Computed values

Formula & Symmetry & Theory & V/N [Å³ per atom] & lab value \\
\hline
Fe3Co4Ge & Im-3m & r2SCAN & 11.6 & - \\
Ga4AsP3 & Amm2 & r²SCAN+rVV10 & 20.7 & - \\
rhodium monoboride & P6_3/mmc & r2SCAN & 10.1 & - \\
Sc4Pt3Al16 & P4/mmm & r2SCAN & 17.3 & - \\
Dy6Ni2Sn & Immm & r2SCAN & 25.1 & - \\
YNi4Ge2 & P4_2/mnm & r2SCAN & 13.9 & - \\
YHf4N4 & I4/m & r2SCAN & 13.5 & - \\
Si2(CN2)N2 & Pba2 & r²SCAN+rVV10 & 12.7 & - \\
Rh3Cu & I4/mmm & r2SCAN & 13.2 & - \\
KLi2P & P6/mmm & HSE06 & 26.1 & - \\
Sn4SbTe3 & I4/mmm & optB86b-vdW & 31.2 & - \\
Zn2TeS & Cm & HSE06 & 24.1 & - \\
Li3Mg2Sn3 & Immm & r²SCAN+rVV10 & 21.1 & - \\
BaLaSi2 & Cmcm & r2SCAN & 29.7 & - \\
AgSbSiO5 & C2/c & r²SCAN0 & 11.9 & - \\
Na8Cd & I4/mmm & r²SCAN+rVV10 & 33.4 & - \\
MgAl2GeN4 & I-42m & r²SCAN+rVV10 & 11.0 & - \\
half-Heusler ErNiBi & - & r²SCAN+rVV10 & 21.4 & - \\
barium platinate & P6_3mc & r2SCAN & 15.7 & - \\
Bi4SiS7 & P-3m1 & HSE06+D3 & 23.4 & - \\
Mg3WN4 & Pmn2_1 & r2SCAN & 12.8 & - \\
MgHg2Se3 & Imm2 & r²SCANh & 28.2 & - \\
Cs3ErF6 & C2/m & r²SCAN+rVV10 & 22.9 & - \\
CsAgO & I4/mmm & r2SCAN & 27.2 & volume = 26.96 Å³/atom (diffraction) \\